MACE-MPA-0 (machine-learned potential) gives VMnP [#129] a ΔEf of -0.7 eV atom⁻¹.
PBE predicts that a (110) slab of InP (about 8 Å thick, with As for the outermost P) has a calculated Eg (direct) of 1.055 eV.
PBE+D3(BJ) gives a 2D sheet of PbHgSeTe [#186] (1 layer) a cleavage energy of 0.3 J m⁻².
PET-MAD-S 1.6 (machine-learned potential) predicts that As_Ge in ordered Ge₀.₂₅Si₀.₇₅ [#115] (1 in 8) has a ΔE_sub of 0.1 eV.
PBE gives A15 Cr₃Si a cell length a of 4.512 angstrom. Measurements on Cr3Si (Pm-3n) find a = 4.56 Å.
r2SCAN+D4 predicts that a sheet of BiSbTe3 [R3m] (1 layer) (remark: doubtful) has a valence band maximum below the vacuum level of 5.3 eV.
PBEsol predicts that a (100) slab of IrO₂ (about 11 Å thick, with S for the outermost O) has a DOS within ~0.2 eV of EF of 0.611 states/eV per atom.
PBE gives Sb_Au[0] in K₄AgAuSb₂ [#12] (32-atom cell, from the pure elements) (remark: doubtful) an energy of formation of 1.1 eV.
LDA predicts that the (110) face of ordered PbS₀.₅Se₀.₅ [#123] (12.0 Å film) has an electron affinity (EA) of 3.7 eV.
PBE gives the (110) face of L10 AgAu [#123] (10.3 Å film) a specific surface energy of 0.9 J m⁻².
PET-OMat-S (machine-learned potential) predicts that MgMn₆Al₂GaAs₃ [#187] has a C44 of 52.19 GPa, a frequency of the highest optical mode at Γ in the computed cell of 395.1 1/cm, an excess enthalpy over a mechanical mixture of P6̄m2 MgMn₆Ga₃As₃ and P6̄m2 MgMn₆Al₃As₃ of 1.018 meV atom⁻¹, a Poisson's ratio (Voigt–Reuss–Hill average) of 0.241, a longitudinal sound velocity vl (polycrystalline) of 5.740 km s⁻¹ and a polycrystalline transverse sound velocity of 3.354 km s⁻¹.
PBE+D3(BJ) predicts that a sheet of TiSnS4 [P2/m] (2 layers) has a mean nearest-neighbor separation of 2.464 angstrom, a thickness excluding van der Waals radii of 8.590 angstrom and an average layer-to-layer distance of 5.665 angstrom.
PBEsol predicts that Na4MoWO8 [F-43m] has a volume per atom of 13 Å³ per atom.
r2SCAN gives Hfᵢ[0] in BaHfO₂S [#99] (30-atom cell) (remark: doubtful) a total spin moment ms of the cell of 0.226 μ_B and a highest spin moment of any atom of 0.180 μ_B.
rev-vdW-DF2 predicts that O_Cl in BeCl₂ [#15] (1 in 20) (remark: doubtful: it relaxed to a cell whose proportions differ from the given one's by over 8%) has a ΔE_sub of 1.1 eV.
MACE-MPA-0 (machine-learned potential) gives the (100) face of TiSnO₄ [#31] (4.6 Å film) a specific surface energy of 1.7 J m⁻².
PBE predicts that the (010) face of VGeO₄ [#65] (9.7 Å film) has a DOS within ~0.2 eV of EF of 0.315 states/eV per atom, a spin polarisation in the vicinity of the Fermi level of 90.85 % and a highest spin moment of any atom of 1.232 μ_B.
rSCAN predicts that a (0001) slab of Bi (about 8 Å thick) has a DOS within ~0.2 eV of EF of 0.102 states/eV per atom.
LDA gives the (11-20) surface of MgAl [R-3m] (9.1 Å film) (remark: doubtful) a DOS within ~0.2 eV of EF of 0.465 states/eV per atom.
PBE+D3(BJ) predicts that a 2D sheet of In₅GaSe₆ [#8] (1 layer) has a ΔEf of -0.4 eV atom⁻¹.
HSE06@PBE gives ordered Al₀.₇₅Ga₀.₂₅Te₀.₂₅Se₀.₂₅S₀.₅ [#1] a calculated energy gap of 2.3 eV.
r2SCAN predicts that a 2D sheet of WSSe [#164] (2 layers) has an electron affinity (EA) of 3.4 eV.
PET-OMat-S+D3(BJ) (machine-learned potential) predicts that a 2D sheet of ordered W₀.₅Mo₀.₅Se₂ [#12] (1 layer) has a ΔEf of -0.5 eV atom⁻¹.
PBE predicts that ZnSnAs₂ [#156] has a ΔEf of -0.1 eV atom⁻¹. Measurements on ZnSnAs2 (I-42d) find a formation enthalpy of -58.6 kJ/mol.